Within r2SCAN meta-GGA, rhombohedral Cd5Hg3S4Se4 (#160) is found to have a volume of 27.4 Å³/atom.

Within DFT (PBE), tetragonal Na3In (#139) (under an applied pressure of 4 GPa) is found to have a density of states within about 0.2 eV of the Fermi level of 0.481 states/eV per atom and a mean Fermi velocity of 6.241 10⁵ m/s.

SiGeO4 (Cmmm) was studied in SevenNet-l3i5 (machine-learned potential), where its volume equals 8.8 Å³/atom.

Within DFT (PBE), rhombohedral LuGaAl2O6 (#146) is found to have a volume of 10.1 Å³/atom.

monoclinic TaTiRe2 (#10) (-1.5% biaxial strain in (001), no Poisson relaxation) was studied in DFT-LDA, where its density of states within about 0.2 eV of the Fermi level equals 0.504 states/eV per atom.

trigonal HfSnS4 (#164) was studied in vdW-DF-cx, where its volume equals 22.2 Å³/atom.

Within PBE0, wurtzite ZnSe is found to have a calculated band gap of 2.97 eV. Experimentally, it has a band gap of 2.8 eV (wurtzite, 300 K, direct).

rhombohedral Au4InAg (#146) ((0001) in-plane biaxial strain of -1%) was studied in DFT (PBEsol) (remark: doubtful), where its energy relative to the unstrained cell equals 2.510 meV/atom.

Within r2SCAN meta-GGA, rhombohedral Be2Ir4GaAl (#166) ((0001) in-plane biaxial strain of +0.8%) is found to have a density of states within about 0.2 eV of the Fermi level of 0.223 states/eV per atom, an energy relative to the unstrained cell of 2.079 meV/atom and a mean in-plane stress, positive in tension of 3.473 GPa.

Within DFT (PBE), HfZrTa2O8 (P-4m2) is found to have a volume of 11.0 Å³/atom.

Within PET-OMat-S (machine-learned potential), monoclinic HfTiO4 (#7) (remark: without LO-TO splitting) is found to have a top optical phonon of 758 cm-1.

trigonal AgInPCl (#156) ((10-10) in-plane biaxial strain of +3%) was studied in revPBE, where its calculated band gap equals 0.62 eV.

Within DFT (PBEsol), hexagonal HfB2 (uniaxial strain ε = +3% along [0001]) is found to have a lattice constant a of 3.109 Å, a lattice constant c of 3.553 Å, a density of 11.17 g/cm³, a mean distance to the nearest neighbour of 2.039 Å, a shortest distance from B to its first shell of neighbours of 1.795 Å and a longest distance from B to its first shell of neighbours of 1.795 Å. In experiments on unstrained HfB2 (C32, P6/mmm), a = 3.14, c = 3.47 Å. In experiments on unstrained HfB2 (P6/mmm), the density is 11.19 g/cm³.

rhombohedral Sb2Se3 was studied in PBE+D3(BJ), where its volume equals 26.3 Å³/atom. As measured, Sb2Se3 (Pnma) has a volume of 27.09 Å³/atom (diffraction).

Within r2SCAN meta-GGA, TiMoN2 (Pmma) (remark: doubtful: it includes the strain energy of another functional's geometry) is found to have an energy relative to the Cc order of 4.381 meV/atom.

Ca4As2S (P3m1) was studied in SevenNet-0 (machine-learned potential), where its shear modulus (Hill average) equals 6.88 GPa, its Young's modulus (Hill average) equals 19.15 GPa, its elastic constant C11 equals 40.14 GPa, its elastic constant C12 equals 31.34 GPa, its elastic constant C13 equals 20.65 GPa and its elastic constant C33 equals 41.79 GPa.